Relaxed structures from a DFT study of interstitial Pd in CaF2 (Fm-3m)

They can include metastable forms and reference structures, such as a clean host or a free molecule. Learned potentials proposed many of the starting structures, and made any amorphous part.

A periodic cell (Ca20F40Pd, charge +4), relaxed in r2SCAN with forces of up to 0.15 eV/Å left:
61
Lattice="-2.7192 5.4383 8.1575 8.1575 5.4383 2.7192 -8.1575 5.4383 -2.7192" pbc="T T T"
F -6.863 6.416 -1.158
F -3.941 6.808 -1.18
Ca -2.635 2.828 0.026
Ca -2.606 8.154 0.097
Ca -0.087 10.817 0.073
Ca -5.355 5.351 0.202
F 1.711 3.352 0.96
F 1.731 5.918 1.012
F -1.181 4.184 1.328
F -3.954 9.619 1.254
F -3.982 4.075 1.422
F -3.961 6.815 1.4
F -6.733 6.928 1.449
F -1.169 6.902 1.402
F 4.138 6.953 1.384
F 1.429 9.191 1.527
F -1.335 9.566 1.475
Ca -5.275 8.292 2.543
Ca 0.002 2.723 2.675
Ca -2.682 5.458 2.729
Ca -2.679 10.984 2.724
Ca -0.082 8.291 2.909
Ca 2.906 5.685 2.991
F 1.431 4.176 3.807
F -6.787 9.19 3.921
F -1.377 4.077 4.032
F 1.373 6.927 4
F -4.021 9.564 3.976
F -1.394 12.387 3.997
F -1.397 6.814 4.056
F -4.195 6.9 4.056
F 6.832 6.864 4.055
F -4.031 12.302 4.114
F 4.192 6.945 4.171
F -1.403 9.62 4.188
F -9.449 9.674 4.174
F 1.369 9.618 4.359
Ca 0 5.351 5.25
Ca -0.107 11.127 5.172
Ca -2.748 8.155 5.356
Ca -5.271 10.815 5.374
Ca -2.726 13.706 5.429
Ca 2.794 8.157 5.489
F 1.508 6.418 6.612
F -1.421 6.803 6.638
F -3.99 9.535 6.736
F -6.789 9.678 6.713
F -4.115 12.344 6.718
F 3.971 9.62 6.848
F -1.314 9.863 6.792
F -1.342 12.395 6.787
F -3.966 6.907 6.891
F 1.038 8.794 7.162
F 1.059 11.361 7.161
Ca -2.977 11.048 8.019
Ca 0.04 6.956 8.163
Pd 0.024 10.046 8.152
Ca 0.036 13.697 8.165
Ca 3.047 11.052 8.315
F 1.365 9.844 9.511
F 4.061 9.537 9.594

A periodic cell (Ca20F40Pd, charge -1, atomic moments summing to 0.8 μB), relaxed in r2SCAN with forces of up to 0.11 eV/Å left:
61
Lattice="-2.7192 5.4383 8.1575 8.1575 5.4383 2.7192 -8.1575 5.4383 -2.7192" pbc="T T T"
F -6.747 6.792 -1.375
Ca -2.699 2.736 -0.013
Ca -5.408 5.437 -0.021
Ca -2.7 8.14 -0.014
F -4.069 4.1 1.338
F 1.348 4.08 1.346
F -6.773 6.791 1.343
F -4.068 6.769 1.337
F 1.348 6.792 1.348
F 1.412 9.518 1.345
F -1.349 4.104 1.353
F -1.351 6.772 1.352
F -4.177 9.39 1.474
F -1.212 9.395 1.47
Ca 0.063 2.759 2.739
Ca -2.706 5.437 2.691
Ca 2.74 5.435 2.708
Pd 5.463 5.441 2.689
Ca -5.451 8.117 2.747
Ca 0.061 8.113 2.736
Ca -2.698 10.873 2.7
F -4.061 6.79 4.033
F -9.48 9.528 4.035
F -1.342 4.083 4.059
F 1.364 4.089 4.093
F -1.341 6.788 4.059
F 1.361 6.785 4.092
F -6.776 9.52 4.07
F -4.058 9.518 4.096
F -1.309 9.527 4.082
F 1.385 9.52 4.065
F -4.056 12.23 4.097
F -1.311 12.222 4.08
F 3.978 6.915 4.194
F 6.947 6.921 4.185
Ca 0.021 5.435 5.424
Ca -2.664 8.198 5.377
Ca -10.853 10.871 5.423
Ca -5.408 10.874 5.435
Ca 0.018 10.877 5.424
Ca -2.665 13.551 5.381
Ca 2.707 8.191 5.468
F -3.934 6.92 6.652
F -1.322 6.784 6.754
F 1.382 6.79 6.789
F -6.769 9.54 6.776
F -4.049 9.538 6.792
F -1.344 9.521 6.787
F 1.351 9.525 6.765
F 4.097 9.519 6.752
F -6.77 12.204 6.775
F -4.051 12.204 6.793
F -1.345 12.228 6.787
F 1.353 12.223 6.766
Ca -0.023 8.112 8.11
Ca 2.734 10.872 8.136
Ca -0.025 13.635 8.108
Ca -2.71 10.876 8.154
F 1.248 9.387 9.386
F 4.216 9.384 9.374
F 1.246 12.357 9.381

A periodic cell (Ca20F40Pd, charge -1, atomic moments summing to 0.6 μB), relaxed in r2SCAN with forces of up to 0.11 eV/Å left:
61
Lattice="-2.7192 5.4383 8.1575 8.1575 5.4383 2.7192 -8.1575 5.4383 -2.7192" pbc="T T T"
Ca -8.138 5.439 -2.705
F -6.787 6.793 -1.363
F -4.059 4.1 -1.344
F -4.105 6.788 -1.227
Ca -2.693 2.763 -0.016
Ca -5.447 5.424 0.016
Ca -2.757 8.203 0.001
Ca 0.007 5.485 0.072
F 1.433 6.918 1.206
F 1.352 4.014 1.289
F -1.379 4.081 1.315
F -1.429 6.86 1.289
F -4.097 9.547 1.323
F -4.04 4.172 1.376
F -6.78 6.666 1.359
F -4.088 6.84 1.418
F -1.343 9.514 1.377
F 1.357 9.535 1.368
F -6.92 9.198 1.471
Ca 2.601 5.437 2.58
Ca -0.024 2.721 2.684
Ca -2.667 5.504 2.705
Ca -0.009 8.04 2.725
Ca -5.43 8.164 2.747
Ca -2.699 10.895 2.696
F 0.238 5.715 2.95
F -1.526 3.954 3.999
F 6.853 6.793 4.05
F -4.121 6.852 4.121
F -1.536 6.904 4.138
F 4.268 6.905 4.055
F 1.36 9.405 4.068
F -9.566 9.5 4.074
F -1.351 9.531 4.07
F -6.83 9.628 4.139
F -4.073 9.551 4.096
F -1.32 12.225 4.06
F -3.945 12.28 4.101
Pd 2.248 5.941 5.125
Ca -0.244 5.329 5.239
Ca -0.016 10.891 5.419
Ca -2.73 8.227 5.476
Ca -5.415 10.938 5.479
Ca -2.736 13.583 5.474
Ca 2.822 8.403 5.555
F -4.036 6.843 6.817
F -1.285 6.78 6.796
F -1.365 9.538 6.809
F -4.06 9.583 6.81
F 1.347 9.701 6.802
F -1.367 12.232 6.764
F -4.083 12.275 6.829
F 1.338 12.326 6.797
F 4.12 9.653 6.9
F 1.666 7.181 7.193
Ca 0.025 13.671 8.124
Ca -0.002 8.18 8.175
Ca 2.71 10.948 8.193
F 1.355 9.545 9.492
F 1.368 12.284 9.511
F 4.059 9.56 9.55

A periodic cell (Ca20F40Pd, charge -2), relaxed in r2SCAN with forces of up to 0.16 eV/Å left:
61
Lattice="-2.7192 5.4383 8.1575 8.1575 5.4383 2.7192 -8.1575 5.4383 -2.7192" pbc="T T T"
F -4.154 6.695 -1.357
F -6.779 6.896 -1.354
Ca -2.707 2.787 -0.057
Ca -2.714 8.208 -0.12
Ca -5.436 5.483 0.014
Ca 0.041 5.524 0.019
F -4.054 6.897 1.2
F -4.069 4.135 1.27
F -1.335 4.112 1.301
F -6.803 6.891 1.322
F -1.312 6.883 1.334
F 1.4 6.9 1.35
F 1.391 9.594 1.334
F 1.325 4.168 1.381
F -4.053 9.618 1.35
F -1.332 9.566 1.351
F 3.864 4.089 1.53
Ca -2.67 5.507 2.627
Ca -0.005 2.798 2.7
Ca 0.019 8.248 2.699
Ca -5.448 8.287 2.662
Ca -2.698 10.929 2.691
Ca 2.699 5.543 2.753
F -1.333 4.144 4.043
F 1.339 4.187 4.043
F -1.176 6.907 4.048
F 1.42 6.909 4.045
F 4.108 6.884 4.047
F -6.816 9.581 4.045
F 1.357 9.6 4.029
F -3.989 12.26 3.992
F -9.525 9.59 4.066
F -1.323 9.633 4.073
F -4.067 9.731 4.059
F -1.364 12.354 4.098
F 6.817 6.834 4.173
Pd -4.154 6.811 4.378
Ca -0.036 5.486 5.398
Ca -5.406 11.039 5.399
Ca -0.025 11.009 5.392
Ca -2.842 13.708 5.426
Ca 2.743 8.203 5.475
Ca -2.58 8.368 5.562
F 1.218 9.545 6.6
F 4.22 9.482 6.584
F 1.351 6.751 6.659
F -1.235 6.888 6.81
F -6.782 9.53 6.751
F -4.058 9.707 6.786
F 1.177 12.272 6.772
F -1.421 12.357 6.779
F -1.275 9.671 6.895
F -3.998 12.275 6.87
F -3.8 7.129 7.11
Ca 0.145 8.151 8.147
Ca 0.037 13.658 8.118
Ca -2.662 5.553 8.173
F 2.661 8.248 8.199
Ca 2.497 10.545 8.177
F 1.402 12.209 9.507
F 4.111 9.731 9.622

A periodic cell (Ca39F78Pd, charge -2), relaxed in r2SCAN:
118
Lattice="-8.1575 5.4383 8.1575 -8.1575 -8.1575 5.4383 8.1575 5.4383 8.1575" pbc="T T T"
F -1.34 -1.375 1.364
Ca -2.732 0.015 2.658
F -4.081 -1.355 4.03
F -1.422 -1.278 4.002
F -4.062 1.362 4.041
F -4.08 -4.069 4.059
F -1.374 1.395 4.054
F 1.356 1.444 4.062
Ca -5.434 -5.433 5.391
Ca -2.609 -2.723 5.395
Ca -5.419 0.002 5.401
Ca -0.063 0.018 5.417
Ca -2.732 2.733 5.428
Ca 2.723 2.727 5.423
F -6.783 -4.099 6.741
F -4.057 -4.1 6.743
F -4.085 -1.371 6.691
F -4.086 1.366 6.71
F -6.782 -6.795 6.786
F -6.792 -1.343 6.751
F -1.428 -1.305 6.801
F -6.801 1.364 6.774
F -1.365 1.394 6.769
F 1.363 1.433 6.786
F 4.095 3.984 6.78
F -6.812 4.096 6.813
F -4.084 4.096 6.813
F -1.366 4.088 6.779
F 1.357 4.089 6.762
Ca -5.429 -2.79 8.039
Ca -8.167 -5.429 8.13
Ca -8.16 0.014 8.146
Ca -5.479 2.75 8.127
Ca 0.004 2.759 8.136
Ca -2.679 0.017 8.181
Ca -8.149 5.419 8.185
F -3.972 -1.573 9.261
F -4.132 1.418 9.267
F -6.799 -1.44 9.384
F -1.295 1.433 9.436
F -9.519 -4.073 9.512
F -6.796 -4.067 9.475
F -4.08 -4.134 9.485
F -9.508 -1.353 9.502
F -1.285 -1.392 9.473
F -6.82 1.316 9.501
F -9.508 1.362 9.491
F 1.354 1.4 9.533
F -6.79 4.067 9.525
F -4.075 4.086 9.522
F -1.378 4.085 9.513
F 1.347 4.097 9.506
F 4.063 4.076 9.481
Ca -5.24 -0.201 10.511
Ca -2.672 -2.711 10.847
Ca -5.393 5.473 10.839
Ca -8.164 -2.709 10.856
Ca -10.874 -0.021 10.855
Ca -0.118 0.024 10.889
Ca -2.833 2.551 10.891
Ca 2.719 2.739 10.875
Ca -0.023 5.441 10.855
F -2.894 0.156 10.968
Ca -8.065 2.71 11.025
F -9.566 1.267 12.129
F -4.118 -1.64 12.173
F -12.24 -1.359 12.233
F -9.539 -1.371 12.232
F -6.88 -1.404 12.165
F 1.359 1.371 12.213
F -1.373 4.09 12.219
F 1.357 4.091 12.206
F -6.779 4.347 12.164
F -4.068 6.791 12.233
F -1.357 6.796 12.235
F 1.363 6.797 12.222
F -1.29 -1.446 12.272
F -1.314 1.454 12.326
F -4.072 4.109 12.27
Pd -5.371 0.897 12.732
Ca -2.768 -0.038 13.44
F -7.946 2.574 13.399
Ca -10.851 -2.713 13.6
Ca -5.487 -2.692 13.566
Ca -8.077 0.16 13.61
Ca 0.005 2.751 13.59
Ca -2.715 5.431 13.587
Ca 0.009 8.159 13.58
Ca -5.661 3.127 13.756
F -4.08 -1.393 14.913
F -1.361 -1.35 14.932
F -12.22 -1.343 14.928
F -9.503 -1.343 14.948
F -1.358 4.095 14.947
F -1.357 6.794 14.937
F -1.343 9.49 14.949
F -6.819 -1.335 14.961
F -9.566 1.33 15.015
F -1.295 1.384 14.964
F -4.081 4.148 15.04
F -4.074 6.78 14.961
F -3.919 1.317 15.069
F -6.704 1.433 15.221
F -6.92 4.338 15.156
Ca -10.871 -0.013 16.309
Ca -5.384 0.009 16.293
Ca -8.173 2.737 16.28
Ca -2.704 2.713 16.309
Ca -2.699 8.163 16.314
Ca -5.442 5.519 16.398
F -9.507 1.338 17.672
F -4.079 1.382 17.726
F -6.787 4.113 17.743
F -4.08 4.087 17.684
F -4.064 6.825 17.693
F -6.796 1.364 17.761
Ca -5.459 2.739 19.039
F -6.801 4.093 20.41

A periodic cell (Ca39F78Pd, charge -2), relaxed in r2SCAN:
118
Lattice="-8.1575 5.4383 8.1575 -8.1575 -8.1575 5.4383 8.1575 5.4383 8.1575" pbc="T T T"
Ca -0.041 0.023 0.044
F -1.353 -1.354 1.368
Ca -2.717 -0.006 2.708
F -4.027 1.244 4.017
F -4.064 -3.966 4.092
F -4.09 -1.344 4.084
F -1.357 -1.334 4.065
F -1.365 1.378 4.08
F 1.358 1.361 4.062
Ca -5.421 -5.448 5.422
Ca -2.742 -2.681 5.445
Ca -0.03 0.032 5.421
Ca -5.445 0.104 5.436
Ca -2.843 2.74 5.436
Ca 2.71 2.732 5.429
F -5.502 2.715 5.48
F 1.312 1.412 6.742
F -6.812 -6.788 6.808
F -6.783 -4.091 6.793
F -4.075 -4.082 6.807
F -6.793 -1.396 6.784
F -4.092 -1.363 6.801
F -1.387 -1.339 6.779
F -1.371 1.366 6.795
F -1.368 4.078 6.796
F 1.357 4.093 6.8
F 4.046 4.091 6.79
F -6.887 1.219 6.874
F -4.004 1.28 6.879
F -4.051 4.191 6.911
F -7.041 3.996 6.987
Ca -5.443 -2.716 8.14
Ca -5.448 2.685 8.056
Ca -0.021 2.72 8.134
Ca -8.16 -5.427 8.167
Ca -8.175 -0.035 8.185
Ca -2.709 -0.016 8.18
F -9.461 -4.089 9.516
F -6.776 -4.079 9.51
F -4.092 -4.078 9.512
F -9.362 -1.354 9.536
F -6.74 -1.368 9.516
F -4.09 -1.372 9.515
F -1.444 -1.377 9.525
F -1.357 1.347 9.515
F -9.467 1.41 9.533
F -6.778 1.365 9.522
F -4.077 1.351 9.512
F 1.331 1.386 9.492
F -4.078 4.056 9.516
F -1.36 4.058 9.507
F 1.353 4.081 9.495
F 4.08 4.153 9.503
F -6.779 4.095 9.551
Ca -8.153 -2.727 10.875
Ca -2.725 -2.731 10.879
Ca -5.43 0.008 10.859
Ca 0.033 -0.034 10.869
Ca -8.112 2.742 10.87
Ca -2.73 2.707 10.856
Ca 2.726 2.725 10.865
Ca -5.433 5.425 10.879
Ca -0.023 5.394 10.852
Ca -10.73 0.128 11.004
F -4.059 -1.354 12.224
F -1.349 -1.353 12.244
F -6.742 -1.346 12.233
F 1.361 1.325 12.231
F -6.766 1.365 12.223
F -4.069 1.357 12.207
F -1.352 1.353 12.211
F 1.354 4.045 12.225
F -6.802 4.094 12.248
F -4.075 4.071 12.184
F -1.369 4.058 12.22
F 1.267 6.671 12.154
F -1.381 6.774 12.235
F -9.371 -1.34 12.274
F -9.418 1.461 12.328
F -4.092 6.801 12.272
F -11.956 -1.097 12.575
Ca -10.844 -2.683 13.62
Ca -5.434 -2.704 13.594
Ca -8.11 0.014 13.623
Ca -2.725 0.01 13.584
Ca -5.432 2.723 13.598
Ca 0.019 2.71 13.579
Ca -2.725 5.435 13.591
Ca 0.053 8.071 13.597
F -4.09 4.105 14.81
F -6.797 -1.372 14.942
F -4.086 -1.335 14.936
F -1.316 1.325 14.906
F -6.789 1.369 14.93
F -4.076 1.356 14.871
F -6.846 4.1 14.906
F -1.334 4.074 14.915
F -4.094 6.833 14.929
F -1.423 9.526 14.948
F -9.499 -1.346 14.984
F -1.378 -1.348 14.969
F -9.544 1.354 14.961
F -1.387 6.788 14.962
F -12.251 -1.38 15.078
Ca -5.496 5.488 16.246
Ca -10.881 -0.007 16.333
Ca -8.213 2.729 16.271
Ca -2.679 2.697 16.261
Ca -2.718 8.169 16.304
Ca -5.448 -0.039 16.389
F -3.937 1.2 17.468
F -6.998 1.304 17.528
F -7.032 4.049 17.63
F -4.067 6.987 17.65
F -9.57 1.34 17.693
Pd -4.218 4.052 17.98
Ca -5.673 2.296 19.077
F -6.767 3.98 20.415

A periodic cell (Ca20F40Pd, charge -1, atomic moments summing to 0.6 μB), relaxed in r2SCAN with forces of up to 0.28 eV/Å left:
61
Lattice="-2.7192 5.4383 8.1575 8.1575 5.4383 2.7192 -8.1575 5.4383 -2.7192" pbc="T T T"
F -6.774 6.885 -1.361
F -4.126 6.701 -1.311
Ca -2.708 2.768 -0.064
Ca -2.698 8.184 -0.09
Ca -5.435 5.464 0.021
F -4.054 4.133 1.3
F -1.34 4.116 1.295
F -6.789 6.905 1.312
F -4.052 6.892 1.287
F -1.309 6.87 1.342
F 1.393 9.597 1.333
F 1.334 4.164 1.374
F 1.4 6.909 1.35
F -4.063 9.629 1.359
F -1.334 9.566 1.358
F 3.877 4.075 1.553
Ca -2.654 5.492 2.607
Ca -5.469 8.324 2.61
Ca -0.002 2.795 2.681
Ca 2.688 5.567 2.749
Ca 0.021 8.254 2.704
Ca -2.684 10.934 2.675
F -1.357 4.154 4.027
F 1.321 4.199 4.036
F -9.52 9.602 4.05
F -6.798 9.587 4.031
F -3.989 12.252 3.989
F -1.293 6.92 4.056
F 1.367 6.907 4.067
F 4.088 6.894 4.054
F 6.813 6.855 4.089
F -4.042 9.649 4.068
F 1.373 9.599 4.056
F -1.304 9.651 4.078
F -1.357 12.356 4.066
Pd -4.223 6.844 4.403
Ca -0.052 5.503 5.397
Ca -5.401 11.032 5.409
Ca 0.006 11.033 5.395
Ca -2.823 13.692 5.423
Ca 2.73 8.214 5.501
Ca -2.549 8.399 5.546
F 1.327 6.755 6.686
F -6.766 9.524 6.749
F 1.23 9.585 6.653
F 4.16 9.599 6.662
F -1.286 6.909 6.809
F -4.042 9.658 6.788
F 1.317 12.303 6.76
F -1.361 12.355 6.77
F -3.937 6.982 6.898
F -1.273 9.673 6.878
F -3.976 12.256 6.862
Ca 0.044 13.664 8.114
Ca -2.666 5.546 8.165
Ca 0.133 8.145 8.164
F 2.67 8.235 8.192
Ca 2.522 10.53 8.243
Ca -2.655 10.963 8.177
F 1.4 12.199 9.486
F 4.134 9.683 9.627

A periodic cell (Ca39F78Pd, charge -1, atomic moments summing to 0.6 μB), relaxed in r2SCAN:
118
Lattice="-8.1575 5.4383 8.1575 -8.1575 -8.1575 5.4383 8.1575 5.4383 8.1575" pbc="T T T"
Ca -0.014 0.007 0.014
F -1.413 -1.277 1.361
Ca -2.549 0.278 2.853
Pd -3.505 -2.032 3.38
F -4.235 -4.27 4.005
F -1.093 -1.332 4.049
F -4.12 1.529 4.014
F 1.408 1.38 4.074
F -1.195 1.564 4.106
Ca -5.44 -5.454 5.449
F -2.789 -0.087 5.363
Ca -5.237 -0.036 5.399
Ca 2.725 2.726 5.444
Ca -0.039 0.046 5.478
Ca -2.731 2.672 5.472
Ca -2.569 -2.599 5.698
F 4.075 4.101 6.726
F -6.782 -6.794 6.814
F -6.763 -4.052 6.787
F -4.033 -4.094 6.799
F -6.788 -1.345 6.792
F -6.793 1.358 6.799
F 1.375 1.389 6.79
F -6.807 4.087 6.819
F -4.08 4.075 6.82
F -1.377 4.119 6.798
F 1.344 4.099 6.786
F -4.149 1.443 6.884
F -1.322 1.444 6.871
F -4.127 -1.43 6.957
F -1.198 -1.346 6.979
Ca -8.09 -5.355 8.149
Ca -8.142 0.014 8.144
Ca -2.734 0.035 8.091
Ca -0.04 2.755 8.142
Ca -5.449 -2.721 8.189
Ca -5.47 2.737 8.182
Ca -2.729 5.444 8.168
F 3.885 3.974 9.296
F 1.222 1.255 9.419
F -6.79 -4.05 9.542
F -4.071 -4.081 9.496
F -9.51 -4.009 9.518
F -9.52 -1.313 9.522
F -6.808 -1.348 9.522
F -9.526 1.387 9.524
F -6.808 1.361 9.525
F -4.097 1.37 9.538
F -1.407 1.358 9.54
F -6.828 4.094 9.533
F -4.103 4.086 9.533
F -1.401 4.089 9.532
F 1.245 4.103 9.485
F -1.379 -1.377 9.555
F -4.086 -1.348 9.566
Ca 2.425 2.592 10.748
Ca -8.181 -2.688 10.883
Ca -2.729 -2.718 10.881
Ca -10.905 0.032 10.888
Ca -5.438 0.011 10.878
Ca -0.066 -0.045 10.883
Ca -8.16 2.72 10.876
Ca -2.732 2.72 10.881
Ca -5.432 5.443 10.898
Ca 0.007 5.458 10.9
F -9.526 -1.333 12.244
F -6.815 -1.335 12.23
F 1.242 1.309 12.237
F -6.807 1.366 12.241
F -4.096 1.37 12.249
F -1.394 1.367 12.244
F -4.038 4.088 12.248
F -1.352 4.086 12.242
F 1.356 4.066 12.221
F -4.058 6.803 12.246
F 1.377 6.784 12.241
F -12.236 -1.417 12.258
F -1.388 -1.37 12.262
F -4.09 -1.334 12.251
F -9.547 1.38 12.31
F -6.702 4.088 12.253
F -1.349 6.8 12.25
Ca -5.452 -2.696 13.578
Ca -8.164 0.015 13.6
Ca -2.722 0.025 13.602
Ca -5.432 2.735 13.597
Ca 0.008 2.751 13.602
Ca -2.708 5.447 13.605
Ca 0.022 8.133 13.621
F -4.041 -1.359 14.949
F -6.796 -1.339 14.95
F -1.284 -1.251 14.944
F -4.076 6.8 14.938
F -12.227 -1.361 14.975
F -9.512 -1.356 14.964
F -9.444 1.339 15.048
F -6.783 1.378 14.957
F -4.064 1.373 14.96
F -1.344 1.409 14.963
F -6.762 4.074 14.967
F -4.057 4.081 14.957
F -1.35 4.099 14.961
F -1.364 6.803 14.969
F -1.356 9.511 14.965
Ca -10.867 -0.006 16.332
Ca -5.449 0.027 16.295
Ca -2.713 2.739 16.337
Ca -5.442 5.416 16.287
Ca -2.748 8.176 16.33
Ca -8.099 2.7 16.393
F -4.146 6.746 17.624
F -9.505 1.346 17.718
F -6.777 1.336 17.707
F -4.069 1.404 17.686
F -6.781 4.055 17.711
F -4.082 4.08 17.68
Ca -5.416 2.711 19.06
F -6.813 4.064 20.403

A periodic cell (Ca39F78Pd, charge -1, atomic moments summing to 0.6 μB), relaxed in r2SCAN with forces of up to 0.13 eV/Å left:
118
Lattice="-8.1575 5.4383 8.1575 -8.1575 -8.1575 5.4383 8.1575 5.4383 8.1575" pbc="T T T"
Ca -0.047 0.025 0.052
F -1.356 -1.355 1.371
Ca -2.717 -0.002 2.706
F -4.012 1.288 4.01
F -4.037 -4.016 4.093
F -4.086 -1.344 4.084
F -1.357 -1.328 4.068
F -1.363 1.391 4.079
F 1.363 1.375 4.058
Ca -5.422 -5.454 5.421
Ca -0.031 0.041 5.411
Ca -5.442 0.111 5.443
Ca -2.839 2.737 5.443
Ca 2.711 2.759 5.409
Ca -2.733 -2.667 5.46
F -5.495 2.71 5.48
F 1.312 1.432 6.733
F -6.801 -6.785 6.798
F -6.781 -4.089 6.784
F -4.072 -4.077 6.794
F -6.797 -1.39 6.79
F -4.086 -1.355 6.804
F -1.371 -1.328 6.788
F -1.367 1.384 6.794
F -1.37 4.104 6.786
F 1.351 4.106 6.791
F 4.05 4.096 6.792
F -6.888 1.224 6.887
F -4 1.278 6.887
F -4.03 4.151 6.934
F -7.029 3.987 7.007
Ca -5.439 -2.709 8.137
Ca -5.441 2.664 8.093
Ca -0.028 2.744 8.135
Ca -8.154 -5.427 8.161
Ca -8.178 -0.034 8.189
Ca -2.699 -0.011 8.188
F -9.498 -4.073 9.502
F -6.801 -4.06 9.505
F -4.093 -4.067 9.505
F -6.779 -1.363 9.524
F -4.084 -1.364 9.518
F -1.38 -1.368 9.53
F -9.473 -1.343 9.542
F -9.463 1.415 9.542
F -6.783 1.359 9.542
F -4.072 1.352 9.532
F -1.344 1.356 9.52
F 1.349 1.389 9.481
F -4.073 4.071 9.541
F -1.367 4.073 9.505
F 1.358 4.083 9.5
F 4.08 4.113 9.504
F -6.775 4.098 9.56
Ca -8.166 -2.713 10.881
Ca -2.721 -2.725 10.876
Ca -5.427 0.004 10.877
Ca 0.034 -0.026 10.87
Ca -2.723 2.712 10.87
Ca 2.733 2.726 10.867
Ca -8.099 2.762 10.885
Ca -5.425 5.439 10.876
Ca -0.019 5.402 10.852
Ca -10.705 0.155 10.995
F -4.065 -1.354 12.23
F -1.35 -1.351 12.244
F -6.775 -1.34 12.239
F 1.385 1.32 12.217
F -6.763 1.373 12.241
F -4.068 1.367 12.233
F -1.341 1.354 12.218
F 1.367 4.047 12.222
F -4.07 4.082 12.227
F -1.363 4.066 12.227
F 1.268 6.684 12.159
F -4.085 6.809 12.243
F -1.382 6.78 12.236
F -12.124 -1.26 12.346
F -9.434 -1.306 12.278
F -9.423 1.461 12.32
F -6.787 4.107 12.255
Ca -10.851 -2.679 13.619
Ca -5.439 -2.698 13.597
Ca -8.102 0.025 13.639
Ca -2.726 0.008 13.586
Ca -5.427 2.73 13.606
Ca 0.033 2.712 13.569
Ca -2.72 5.443 13.589
Ca 0.045 8.072 13.605
F -4.088 -1.339 14.944
F -1.324 1.347 14.917
F -4.063 1.363 14.922
F -6.831 4.119 14.914
F -4.081 4.112 14.9
F -1.336 4.071 14.924
F -4.099 6.842 14.915
F -12.233 -1.355 14.995
F -6.789 -1.354 14.956
F -9.5 -1.337 14.978
F -1.376 -1.34 14.97
F -9.529 1.371 14.963
F -6.776 1.383 14.958
F -1.393 6.782 14.972
F -1.418 9.524 14.951
Ca -2.666 2.703 16.249
Ca -5.516 5.54 16.194
Ca -10.876 0.011 16.328
Ca -8.194 2.744 16.285
Ca -2.717 8.173 16.302
Ca -5.446 -0.013 16.417
F -6.981 1.349 17.575
F -4.008 1.381 17.57
F -6.881 4.076 17.632
F -9.561 1.351 17.69
F -4.05 6.885 17.658
Pd -4.306 4.098 18.03
Ca -5.647 2.269 19.152
F -6.774 3.976 20.392

A periodic cell (Ca39F78Pd, charge +2, atomic moments summing to 2 μB), relaxed in r2SCAN:
118
Lattice="-8.1575 5.4383 8.1575 -8.1575 -8.1575 5.4383 8.1575 5.4383 8.1575" pbc="T T T"
F -1.354 -1.357 1.351
Ca -2.699 -0.033 2.696
F -4.075 -4.051 4.079
F -4.076 -1.348 4.053
F -1.362 -1.348 4.075
F -4.231 1.422 4.144
F -1.413 1.368 4.084
F 1.325 1.374 4.087
Ca -2.711 -2.715 5.434
Ca -5.498 -0.23 5.384
Ca 0.008 -0.009 5.435
Pd -5.437 2.719 5.438
Ca 2.719 2.719 5.439
Ca -8.178 -8.124 5.464
Ca -5.441 -5.394 5.47
Ca -2.486 2.778 5.496
F -6.736 1.422 6.651
F -4.138 1.523 6.743
F -6.644 4.016 6.732
F -6.806 -6.776 6.805
F -6.805 -4.052 6.809
F -4.089 -4.031 6.801
F -6.829 -1.351 6.808
F -1.369 -1.35 6.799
F -4.084 -1.3 6.798
F -1.365 1.35 6.827
F 1.355 1.351 6.797
F -1.286 4.112 6.833
F 1.379 4.067 6.793
F 4.113 4.064 6.791
F -4.006 4.158 6.866
Ca 2.727 5.391 8.129
Ca -8.149 -5.425 8.152
Ca -5.439 -2.716 8.187
Ca -8.178 -0.02 8.183
Ca -2.692 -0.019 8.194
Ca 0.035 2.704 8.184
Ca -5.383 2.78 8.389
F -6.801 -4.068 9.521
F -4.073 -4.07 9.519
F -9.52 -4.044 9.513
F -9.51 -1.353 9.519
F -1.35 -1.37 9.517
F -6.786 -1.335 9.515
F -4.07 -1.349 9.523
F 1.369 1.31 9.515
F -9.499 1.371 9.512
F -6.789 1.375 9.48
F -4.051 1.359 9.519
F -1.351 1.351 9.532
F -6.805 4.119 9.509
F -1.367 4.058 9.511
F 1.369 4.054 9.518
F 4.086 4.057 9.512
F -4.052 4.121 9.588
Ca 2.721 2.675 10.847
Ca -0.039 5.388 10.838
Ca -8.12 -2.689 10.882
Ca -2.727 -2.71 10.881
Ca -10.848 0.035 10.877
Ca -5.431 -0.009 10.895
Ca -0.01 -0.005 10.882
Ca -8.163 2.73 10.884
Ca -2.697 2.714 10.911
Ca -5.446 5.484 10.907
F -6.783 -1.354 12.23
F -4.077 -1.369 12.247
F -1.36 -1.371 12.242
F -9.51 -1.346 12.225
F -1.364 1.338 12.244
F 1.355 1.33 12.238
F -9.515 1.382 12.231
F -6.798 1.365 12.221
F 1.331 3.999 12.206
F -6.801 4.086 12.227
F -4.094 4.075 12.245
F -1.367 4.066 12.249
F 1.287 6.718 12.171
F -4.097 6.809 12.241
F -1.431 6.765 12.204
F -12.207 -1.282 12.266
F -4.08 1.356 12.255
Ca -0.232 8.099 13.54
Ca -10.838 -2.669 13.635
Ca -8.18 0.005 13.564
Ca -2.715 -0.01 13.591
Ca -5.446 2.729 13.581
Ca -0.029 2.684 13.597
Ca -2.755 5.409 13.592
F -6.825 -1.403 14.886
F -9.526 1.367 14.942
F -4.071 -1.399 14.965
F -1.364 -1.36 14.967
F -12.247 -1.336 14.956
F -9.509 -1.34 14.964
F -4.088 1.346 14.999
F -1.378 1.348 14.963
F -6.826 1.36 14.954
F -6.808 4.07 14.951
F -4.088 4.055 14.96
F -1.362 4.073 14.956
F -4.074 6.787 14.952
F -1.355 6.764 14.961
F -1.307 9.509 14.952
Ca -5.494 -0.062 16.084
Ca -10.911 0.015 16.29
Ca -8.185 2.738 16.279
Ca -2.696 2.74 16.292
Ca -5.437 5.435 16.287
Ca -2.727 8.145 16.322
F -9.512 1.369 17.648
F -6.738 1.195 17.728
F -6.793 4.018 17.675
F -4.046 4.069 17.666
F -4.072 6.773 17.664
F -4.14 1.297 17.824
Ca -5.379 2.949 19.089
F -6.801 4.067 20.421
